{"compound": "(11-20) CsAuF6 surface", "space_group": "R-3m", "system": "t_film = 8.1 Å", "method": "r²SCAN+rVV10", "calculated band gap [eV]": 2.90}
{"compound": "zircon-type YbVO4", "system": "titanium dopant on an ytterbium site, 1 out of 6", "method": "HSEsol", "highest spin moment of any atom [Bohr magnetons]": 0.988}
{"compound": "Ba2IrO4", "space_group": "P4/mmm", "method": "DFT (LDA)", "remark": "not the ground state; doubtful: the moment doesn't fit the electron count, so bands are partly filled on this k-mesh", "highest spin moment of any atom [Bohr magnetons]": 1.453, "experiment": "Ba2IrO4 (I4/mmm): ordered moment 0.34 μB (for Ir, muon spin rotation)"}
{"compound": "RaFAt", "space_group": "P4/nmm", "system": "O substituting for F, 1 in 8", "method": "DFT-r2SCAN", "substitutional energy [eV]": 3.86}